## Sr2CuO3 (Immm)
r2SCAN meta-GGA results
maximum magnetic moment on an individual atom: 0.46 μB
Js: 0.00 T
energy of the lowest non-ferromagnetic order relative to the ferromagnetic state: -75 meV per magnetic atom
observed: ordered moment 0.06 μB (orthorhombic chain cuprate, single crystal, for Cu, muon spin rotation and neutron diffraction)

## EuRuRhP2 (I-4m2)
r2SCAN meta-GGA results
maximum magnetic moment on an individual atom: 6.84 μB
Js: 0.93 T
magnitude of the spin polarisation P at the Fermi energy: 27 %
energy of the lowest non-ferromagnetic order relative to the ferromagnetic state: 3 meV per magnetic atom

## KFe2SbO5 (R3)
r2SCAN+U results
remark: the magnetic order is undecided
maximum magnetic moment on an individual atom: 4.01 μB
Js: 0.42 T

## Li2FeS2 (P2_1/m)
r2SCAN meta-GGA results
maximum magnetic moment on an individual atom: 3.32 μB
Js: 0.00 T
energy of the lowest non-ferromagnetic order relative to the ferromagnetic state: -8 meV per magnetic atom

## cubic antiperovskite Mn3SbN
GGA-PBE results
maximum magnetic moment on an individual atom: 2.51 μB
Js: 0.49 T
magnitude of the spin polarisation P at the Fermi energy: 8 %
energy of the lowest non-ferromagnetic order relative to the ferromagnetic state: -166 meV per magnetic atom
observed: Mn3SbN (T1 tetragonal (c/a > 1), P4/mmm): ordered moment 4.3 μB (for Mn, Mn(I,II) sites, total moment, neutron diffraction)

## Mn4Nb2O13 (C2/m)
r2SCAN meta-GGA results
maximum magnetic moment on an individual atom: 2.40 μB
Js: 0.00 T
energy of the lowest non-ferromagnetic order relative to the ferromagnetic state: -11 meV per magnetic atom

## UNpMnB6 (Pbam)
r2SCAN meta-GGA results
maximum magnetic moment on an individual atom: 3.02 μB
Js: 0.00 T
magnitude of the spin polarisation P at the Fermi energy: 0.0 %
energy of the lowest non-ferromagnetic order relative to the ferromagnetic state: -24 meV per magnetic atom

## AgO (P4/mmm)
GGA-PBE results
maximum magnetic moment on an individual atom: 0.27 μB
Js: 0.17 T
magnitude of the spin polarisation P at the Fermi energy: 47 %
energy of the lowest non-ferromagnetic order relative to the ferromagnetic state: 17 meV per magnetic atom

## Mn2TlAsTe (P4mm)
r2SCAN meta-GGA results
maximum magnetic moment on an individual atom: 4.02 μB
Js: 0.00 T
energy of the lowest non-ferromagnetic order relative to the ferromagnetic state: -395 meV per magnetic atom

## EuPdAu4 (R3m)
r2SCAN meta-GGA results
maximum magnetic moment on an individual atom: 6.76 μB
Js: 0.68 T
magnitude of the spin polarisation P at the Fermi energy: 59 %
energy of the lowest non-ferromagnetic order relative to the ferromagnetic state: 4 meV per magnetic atom

## Zr5FeSb3 (P63/mcm)
r2SCAN meta-GGA results
maximum magnetic moment on an individual atom: 2.43 μB
Js: 0.00 T
magnitude of the spin polarisation P at the Fermi energy: 0.0 %
energy of the lowest non-ferromagnetic order relative to the ferromagnetic state: -8 meV per magnetic atom

## V3Fe2B14 (R-3m)
r2SCAN meta-GGA results
maximum magnetic moment on an individual atom: 1.73 μB
Js: 0.00 T
magnitude of the spin polarisation P at the Fermi energy: 0.0 %
energy of the lowest non-ferromagnetic order relative to the ferromagnetic state: -9 meV per magnetic atom

## hexagonal CsNiF3 (P6_3/mmc)
r2SCAN+U results
maximum magnetic moment on an individual atom: 1.73 μB
energy of the lowest non-ferromagnetic order relative to the ferromagnetic state: 0.0 meV per magnetic atom
observed: ordered moment 2.26 μB (for Ni, neutron diffraction)

## Co3MnS8 (R-3)
r2SCAN meta-GGA results
maximum magnetic moment on an individual atom: 4.14 μB
Js: 0.51 T
magnitude of the spin polarisation P at the Fermi energy: 100 %
energy of the lowest non-ferromagnetic order relative to the ferromagnetic state: 35 meV per magnetic atom

## NiVBr6 (R-3)
r2SCAN+U+rVV10 results
remark: the magnetic order is undecided
maximum magnetic moment on an individual atom: 1.61 μB
Js: 0.06 T
magnitude of the spin polarisation P at the Fermi energy: 98 %
energy of the lowest non-ferromagnetic order relative to the ferromagnetic state: -12 meV per magnetic atom

## Eu2YTaO6 (R-3)
r2SCAN meta-GGA results
remark: the magnetic order is undecided
maximum magnetic moment on an individual atom: 6.70 μB
Js: 0.00 T
energy of the lowest non-ferromagnetic order relative to the ferromagnetic state: 0.0 meV per magnetic atom

## GdRuSi (P4/nmm)
r2SCAN meta-GGA results
maximum magnetic moment on an individual atom: 7.23 μB
Js: 1.53 T
magnitude of the spin polarisation P at the Fermi energy: 2 %
energy of the lowest non-ferromagnetic order relative to the ferromagnetic state: 23 meV per magnetic atom
observed: saturation moment per atom 2.3 μB (CeFeSi type, 4 K, approximate, field-oriented free powder, magnetometry)

## Fe9Co4Si3 (R-3m)
r2SCAN meta-GGA results
maximum magnetic moment on an individual atom: 2.95 μB
Js: 1.79 T
magnitude of the spin polarisation P at the Fermi energy: 18 %
energy of the lowest non-ferromagnetic order relative to the ferromagnetic state: 42 meV per magnetic atom

## YMnPt (Pnma)
r2SCAN meta-GGA results
maximum magnetic moment on an individual atom: 4.08 μB
Js: 0.00 T
magnitude of the spin polarisation P at the Fermi energy: 0.0 %
energy of the lowest non-ferromagnetic order relative to the ferromagnetic state: -38 meV per magnetic atom

## Li2Mn3Te4 (P-3m1)
r2SCAN+rVV10 results
maximum magnetic moment on an individual atom: 4.25 μB
Js: 0.00 T
energy of the lowest non-ferromagnetic order relative to the ferromagnetic state: -205 meV per magnetic atom

## Ba2FeSbO6 (P-3m1)
r2SCAN meta-GGA results
maximum magnetic moment on an individual atom: 3.93 μB
Js: 0.00 T
energy of the lowest non-ferromagnetic order relative to the ferromagnetic state: -38 meV per magnetic atom

## LiCu3Ru2O6 (C2/m)
r2SCAN meta-GGA results
maximum magnetic moment on an individual atom: 1.13 μB
Js: 0.00 T
energy of the lowest non-ferromagnetic order relative to the ferromagnetic state: -3 meV per magnetic atom

## Rb3GdF6 (P2_1/c)
r2SCAN meta-GGA results
remark: the magnetic order is undecided
maximum magnetic moment on an individual atom: 6.84 μB
Js: 0.38 T
energy of the lowest non-ferromagnetic order relative to the ferromagnetic state: 0.0 meV per magnetic atom

## LuFe2HfO6 (P1)
r2SCAN+U results
maximum magnetic moment on an individual atom: 3.98 μB
Js: 0.00 T
energy of the lowest non-ferromagnetic order relative to the ferromagnetic state: -4 meV per magnetic atom

## Sr2CrRuO6 (R-3)
PBE+U results
maximum magnetic moment on an individual atom: 2.28 μB
Js: 0.00 T
energy of the lowest non-ferromagnetic order relative to the ferromagnetic state: -216 meV per magnetic atom

## Mn3Si (Fm-3m)
r2SCAN meta-GGA results
maximum magnetic moment on an individual atom: 3.08 μB
Js: 0.26 T
magnitude of the spin polarisation P at the Fermi energy: 100 %
energy of the lowest non-ferromagnetic order relative to the ferromagnetic state: -124 meV per magnetic atom
observed: ordered moment 1.72 μB (single crystal, for Mn, single-crystal neutron diffraction)

## Cr3OsO8 (C2/m)
r2SCAN meta-GGA results
maximum magnetic moment on an individual atom: 2.10 μB
Js: 0.00 T
magnitude of the spin polarisation P at the Fermi energy: 0.0 %
energy of the lowest non-ferromagnetic order relative to the ferromagnetic state: -46.1 meV per magnetic atom

## Ag3Mo3F22 (P4/m)
r2SCAN+U results
maximum magnetic moment on an individual atom: 0.33 μB
Js: 0.02 T
magnitude of the spin polarisation P at the Fermi energy: 100 %
energy of the lowest non-ferromagnetic order relative to the ferromagnetic state: 10 meV per magnetic atom

## K2CoZrO4 (I-4)
r2SCAN+U results
maximum magnetic moment on an individual atom: 2.49 μB
Js: 0.00 T
energy of the lowest non-ferromagnetic order relative to the ferromagnetic state: -3 meV per magnetic atom

## Co(OH)F (Pmn2_1)
r2SCAN meta-GGA results
maximum magnetic moment on an individual atom: 2.55 μB
Js: 0.00 T
energy of the lowest non-ferromagnetic order relative to the ferromagnetic state: -38 meV per magnetic atom

## Rb2CuCrCl6 (P-3m1)
r2SCAN+U results
maximum magnetic moment on an individual atom: 2.80 μB
Js: 0.00 T
energy of the lowest non-ferromagnetic order relative to the ferromagnetic state: -1 meV per magnetic atom

## ScMn2Fe4Ga2Ge2Si2 (Immm)
r2SCAN meta-GGA results
maximum magnetic moment on an individual atom: 2.39 μB
Js: 0.00 T
magnitude of the spin polarisation P at the Fermi energy: 0.0 %
energy of the lowest non-ferromagnetic order relative to the ferromagnetic state: -16.3 meV per magnetic atom